Calculated properties

h-scandium nitride, initialized in the wurtzite phase by PET-OMat-S+D3(BJ) (machine-learned potential) -> GH 74.82 GPa, modulus of elasticity (Hill average) 194.9 GPa, stiffness matrix element C11 229.2 GPa, stiffness matrix element C12 164.1 GPa, stiffness matrix element C13 83.96 GPa, stiffness matrix element C33 363.7 GPa
Ba2STe in R-3m, +1.5% biaxial strain in the (0001) plane, other dimensions held by r2SCAN meta-GGA -> energy relative to the unstrained structure 3.936 meV/atom, mean in-plane stress σ∥ (positive = tensile) 1.176 GPa
La4LuSc3O12 in P-1, +1% uniaxial strain along [001] by PET-MAD-S 1.6 (machine-learned potential) -> energy relative to the unstrained structure 0.713 meV/atom, uniaxial stress (+ tensile, − compressive) 1.722 GPa
Sn3Se4Te2 in P-3m1 by rev-vdW-DF2 -> V/N 27.9 Å³ per atom
AgTi2 in I4/mmm, +2% (001) biaxial strain by DFT (PBEsol) -> out-of-plane strain normal to (001) -3.016 %
CGe3Si3Sn in Cm, +1.5% (001) biaxial strain by DFT (PBEsol) -> V/N 20.1 Å³ per atom
LaPd2Ge2 in I4/mmm by r2SCAN meta-GGA -> wavenumber of the lowest-lying optical phonon at the Brillouin zone centre (negative if imaginary) 47.04 cm^-1
rock-salt potassium iodide by PBE+D3(BJ) -> orientationally averaged effective hole mass (harmonic average) 1.011 m_0
MgMnO6Si2 in C2/c by r2SCAN meta-GGA -> net magnetization 0.00 μ_B/atom
Mg2P2Sr in P-3m1, in the SrMg2As2 lattice by DFT (PBEsol) -> orientationally averaged effective hole mass (harmonic average) 0.318 m_0
CLYC (CLYC) by DFT (PBEsol) -> computed Eg (direct) 4.841 eV [experimental value: band gap = 7.5 eV (estimate from optical spectroscopy)]
zirconium titanate in P-4m2 by r2SCAN0 -> computed Eg (direct) 5.025 eV [experimental value: ZrTiO4 (alloy, Pbcn): band gap = 3.65 eV (diffuse reflectance at room temperature)]